{"compound": "lanthanum borogermanate (LaGeBO5)", "space_group": "P31", "method": "Boltzmann equation in r2SCAN", "r2SCAN BTE coherent share of κ_lat at 300 K [%]": 13.72, "κL anisotropy (max/min) at 300 K from the r²SCAN phonon BTE": 1.82, "lowest directional κL at 300 K (r2SCAN) [W/(m K)]": 2.66, "average frequency-normalised phonon linewidth at 300 K (Boltzmann transport, r2SCAN) [%]": 2.04, "r2SCAN BTE lattice thermal conductivity at 300 K, averaged over x, y and z [W/(m K)]": 3.38}
{"compound": "Mg2ZnO3", "space_group": "P-3m1", "method": "Boltzmann equation in r2SCAN", "r2SCAN BTE coherent share of κ_lat at 300 K [%]": 3.96, "κL anisotropy (max/min) at 300 K from the r²SCAN phonon BTE": 1.59, "minimum principal component of κph(300 K) from the BTE at the r²SCAN level [W/(m K)]": 9.01, "average frequency-normalised phonon broadening at 300 K at the r2SCAN level [%]": 1.9, "r2SCAN direction-averaged lattice thermal conductivity κL at 300 K [W/(m K)]": 12.54}
{"compound": "BeCdPb2As4", "space_group": "I-42m", "method": "Boltzmann equation in r2SCAN+rVV10", "r2SCAN BTE coherent share of κ_lat at 300 K [%]": 0.69, "mode-averaged phonon linewidth normalized by frequency at 300 K in r2SCAN with van der Waals corrections [%]": 0.9}
{"compound": "AsSe2", "space_group": "C2", "method": "Boltzmann equation in r2SCAN+rVV10", "r2SCAN BTE coherent share of κ_lat at 300 K [%]": 10.93, "κL anisotropy (max/min) at 300 K from the r²SCAN phonon BTE": 5.16, "minimum principal component of κph(300 K) from the BTE at the r²SCAN level [W/(m K)]": 0.28, "average frequency-normalised phonon linewidth at 300 K (Boltzmann transport, r2SCAN) [%]": 2.29, "direction-averaged lattice thermal conductivity κL at 300 K from dispersion-corrected r2SCAN [W/(m K)]": 1}
{"compound": "KSi3As3", "space_group": "Pbam", "method": "Boltzmann equation in r2SCAN", "r2SCAN BTE coherent share of κ_lat at 300 K [%]": 4.92, "κL anisotropy (max/min) at 300 K from the r²SCAN phonon BTE": 11.05, "minimum principal component of κph(300 K) from the BTE at the r²SCAN level [W/(m K)]": 0.54, "average frequency-normalised phonon linewidth at 300 K (Boltzmann transport, r2SCAN) [%]": 1.57, "r2SCAN direction-averaged lattice thermal conductivity κL at 300 K [W/(m K)]": 2.6}
{"compound": "Y2BeO4", "space_group": "Pnma", "method": "Boltzmann equation in r2SCAN", "r2SCAN BTE coherent share of κ_lat at 300 K [%]": 12.60, "κL anisotropy (max/min) at 300 K from the r²SCAN phonon BTE": 1.75, "minimum principal component of κph(300 K) from the BTE at the r²SCAN level [W/(m K)]": 3.10, "average frequency-normalised phonon broadening at 300 K at the r2SCAN level [%]": 4.0, "r2SCAN BTE lattice thermal conductivity at 300 K, averaged over x, y and z [W/(m K)]": 4.15}
{"compound": "Mg2InPN4", "space_group": "Pmn21", "method": "Boltzmann equation in r2SCAN", "r2SCAN BTE coherent share of κ_lat at 300 K [%]": 0.60, "κph anisotropy (most conductive over least conductive direction) at T = 300 K in r2SCAN": 1.32, "lowest directional κL at 300 K (r2SCAN) [W/(m K)]": 25.18, "average frequency-normalised phonon broadening at 300 K at the r2SCAN level [%]": 0.6, "r2SCAN BTE lattice thermal conductivity at 300 K, averaged over x, y and z [W/(m K)]": 30.16}
{"compound": "AlGeTe", "space_group": "R-3m", "method": "Boltzmann equation in r2SCAN+D4", "r2SCAN BTE coherent share of κ_lat at 300 K [%]": 0.20, "r2SCAN BTE lattice thermal conductivity at 300 K, averaged over x, y and z [W/(m K)]": 19.97, "mode-averaged phonon linewidth normalized by frequency at 300 K in r2SCAN with van der Waals corrections [%]": 0.4, "minimum principal component of κph(300 K) from the BTE at the r²SCAN level [W/(m K)]": 1.73, "lattice thermal conductivity anisotropy κ_max/κ_min at 300 K (dispersion-corrected r2SCAN)": 16.8}
{"compound": "Th6PtC4", "space_group": "Cmcm", "method": "Boltzmann equation in r2SCAN+rVV10", "r2SCAN BTE coherent share of κ_lat at 300 K [%]": 8.18, "average frequency-normalised phonon linewidth at 300 K (Boltzmann transport, r2SCAN) [%]": 2.21}
{"compound": "Lu2WO6", "space_group": "P2/c", "method": "Boltzmann equation in r2SCAN", "r2SCAN BTE coherent share of κ_lat at 300 K [%]": 9.65, "lowest directional κL at 300 K (r2SCAN) [W/(m K)]": 4.38, "average frequency-normalised phonon linewidth at 300 K (Boltzmann transport, r2SCAN) [%]": 1.95, "r2SCAN BTE lattice thermal conductivity at 300 K, averaged over x, y and z [W/(m K)]": 5.10}
{"compound": "Gd3BiO3", "space_group": "C2/m", "method": "Boltzmann equation in r2SCAN", "r2SCAN BTE coherent share of κ_lat at 300 K [%]": 8.07, "average frequency-normalised phonon broadening at 300 K at the r2SCAN level [%]": 3.2}
{"compound": "KAlSb4", "space_group": "Pnma", "method": "Boltzmann equation in r2SCAN", "r2SCAN BTE coherent share of κ_lat at 300 K [%]": 5.58, "κL anisotropy (max/min) at 300 K from the r²SCAN phonon BTE": 4.42, "minimum principal component of κph(300 K) from the BTE at the r²SCAN level [W/(m K)]": 0.66, "average frequency-normalised phonon linewidth at 300 K (Boltzmann transport, r2SCAN) [%]": 1.59, "r2SCAN BTE lattice thermal conductivity at 300 K, averaged over x, y and z [W/(m K)]": 1.42}
{"compound": "ZnIn2SnP4", "space_group": "I-42m", "method": "Boltzmann equation in r2SCAN+rVV10", "r2SCAN BTE coherent share of κ_lat at 300 K [%]": 0.18, "κL anisotropy (max/min) at 300 K from the r²SCAN phonon BTE": 1.00, "minimum principal component of κph(300 K) from the BTE at the r²SCAN level [W/(m K)]": 39.70, "mode-averaged phonon linewidth normalized by frequency at 300 K in r2SCAN with van der Waals corrections [%]": 0.3, "r2SCAN BTE lattice thermal conductivity at 300 K, averaged over x, y and z [W/(m K)]": 39.73}
{"compound": "Sr3GeO", "space_group": "Pnma", "method": "Boltzmann equation in r2SCAN", "r2SCAN BTE coherent share of κ_lat at 300 K [%]": 15.38, "κL anisotropy (max/min) at 300 K from the r²SCAN phonon BTE": 1.08, "minimum principal component of κph(300 K) from the BTE at the r²SCAN level [W/(m K)]": 1.94, "average frequency-normalised phonon linewidth at 300 K (Boltzmann transport, r2SCAN) [%]": 2.81, "r2SCAN direction-averaged lattice thermal conductivity κL at 300 K [W/(m K)]": 2.01}
{"compound": "chalcopyrite magnesium germanium arsenide", "method": "Boltzmann equation in r2SCAN", "r2SCAN BTE coherent share of κ_lat at 300 K [%]": 1.00, "κL anisotropy (max/min) at 300 K from the r²SCAN phonon BTE": 1.12, "minimum principal component of κph(300 K) from the BTE at the r²SCAN level [W/(m K)]": 15.24, "average frequency-normalised phonon broadening at 300 K at the r2SCAN level [%]": 0.6, "r2SCAN direction-averaged lattice thermal conductivity κL at 300 K [W/(m K)]": 15.85}
{"compound": "GeTeS", "space_group": "P21/c", "method": "Boltzmann equation in r2SCAN+D4", "r2SCAN BTE coherent share of κ_lat at 300 K [%]": 3.00, "r2SCAN BTE lattice thermal conductivity at 300 K, averaged over x, y and z [W/(m K)]": 1.97, "mode-averaged phonon linewidth normalized by frequency at 300 K in r2SCAN with van der Waals corrections [%]": 1.1, "minimum principal component of κph(300 K) from the BTE at the r²SCAN level [W/(m K)]": 1.05, "lattice thermal conductivity anisotropy κ_max/κ_min at 300 K (dispersion-corrected r2SCAN)": 2.82}
{"compound": "Al2Ge2O7", "space_group": "C2/c", "method": "Boltzmann equation in r2SCAN", "r2SCAN BTE coherent share of κ_lat at 300 K [%]": 5.00, "κL anisotropy (max/min) at 300 K from the r²SCAN phonon BTE": 1.07, "minimum principal component of κph(300 K) from the BTE at the r²SCAN level [W/(m K)]": 11.63, "average frequency-normalised phonon linewidth at 300 K (Boltzmann transport, r2SCAN) [%]": 1.30, "r2SCAN BTE lattice thermal conductivity at 300 K, averaged over x, y and z [W/(m K)]": 12.09}
{"compound": "Cu3TaTe4", "space_group": "P-43m", "method": "Boltzmann equation in r2SCAN", "r2SCAN BTE coherent share of κ_lat at 300 K [%]": 0.99, "κL anisotropy (max/min) at 300 K from the r²SCAN phonon BTE": 1.00, "minimum principal component of κph(300 K) from the BTE at the r²SCAN level [W/(m K)]": 4.37, "average frequency-normalised phonon linewidth at 300 K (Boltzmann transport, r2SCAN) [%]": 1.27, "r2SCAN direction-averaged lattice thermal conductivity κL at 300 K [W/(m K)]": 4.37}
{"compound": "Hf3SnO8", "space_group": "P2", "method": "Boltzmann equation in r2SCAN", "r2SCAN BTE coherent share of κ_lat at 300 K [%]": 3.00, "κL anisotropy (max/min) at 300 K from the r²SCAN phonon BTE": 1.55, "minimum principal component of κph(300 K) from the BTE at the r²SCAN level [W/(m K)]": 8.49, "average frequency-normalised phonon linewidth at 300 K (Boltzmann transport, r2SCAN) [%]": 1.30, "r2SCAN direction-averaged lattice thermal conductivity κL at 300 K [W/(m K)]": 11.41}
{"compound": "Zn2SnGeP4", "space_group": "I-4", "method": "Boltzmann equation in r2SCAN+rVV10", "r2SCAN BTE coherent share of κ_lat at 300 K [%]": 0.00, "κL anisotropy (max/min) at 300 K from the r²SCAN phonon BTE": 1.03, "minimum principal component of κph(300 K) from the BTE at the r²SCAN level [W/(m K)]": 33.72, "average frequency-normalised phonon linewidth at 300 K (Boltzmann transport, r2SCAN) [%]": 0.60, "r2SCAN BTE lattice thermal conductivity at 300 K, averaged over x, y and z [W/(m K)]": 34.36}
{"compound": "2H-tungsten diselenide", "method": "Boltzmann equation in r2SCAN+D4", "r2SCAN BTE coherent share of κ_lat at 300 K [%]": 0.09, "r2SCAN BTE lattice thermal conductivity at 300 K, averaged over x, y and z [W/(m K)]": 38.82, "mode-averaged phonon linewidth normalized by frequency at 300 K in r2SCAN with van der Waals corrections [%]": 0.2, "minimum principal component of κph(300 K) from the BTE at the r²SCAN level [W/(m K)]": 2.24, "lattice thermal conductivity anisotropy κ_max/κ_min at 300 K (dispersion-corrected r2SCAN)": 25.5, "expt.": "thermal conductivity = 40 W/(m K) (in the basal plane, 295 K, time-domain thermoreflectance)"}
{"compound": "PtTh3Te2", "space_group": "C2/m", "method": "Boltzmann equation in r2SCAN+rVV10", "r2SCAN BTE coherent share of κ_lat at 300 K [%]": 2.73, "average frequency-normalised phonon linewidth at 300 K (Boltzmann transport, r2SCAN) [%]": 0.67}
{"compound": "Cu2BeSiTe4", "space_group": "I-42m", "method": "Boltzmann equation in r2SCAN+rVV10", "r2SCAN BTE coherent share of κ_lat at 300 K [%]": 1.00, "κL anisotropy (max/min) at 300 K from the r²SCAN phonon BTE": 1.29, "minimum principal component of κph(300 K) from the BTE at the r²SCAN level [W/(m K)]": 12.27, "average frequency-normalised phonon linewidth at 300 K (Boltzmann transport, r2SCAN) [%]": 0.90, "r2SCAN BTE lattice thermal conductivity at 300 K, averaged over x, y and z [W/(m K)]": 14.64}
{"compound": "Y2TeS2", "space_group": "Immm", "method": "Boltzmann equation in r2SCAN+rVV10", "r2SCAN BTE coherent share of κ_lat at 300 K [%]": 2.30, "κL anisotropy (max/min) at 300 K from the r²SCAN phonon BTE": 1.58, "minimum principal component of κph(300 K) from the BTE at the r²SCAN level [W/(m K)]": 3.62, "average frequency-normalised phonon linewidth at 300 K (Boltzmann transport, r2SCAN) [%]": 5.91, "r2SCAN BTE lattice thermal conductivity at 300 K, averaged over x, y and z [W/(m K)]": 4.92}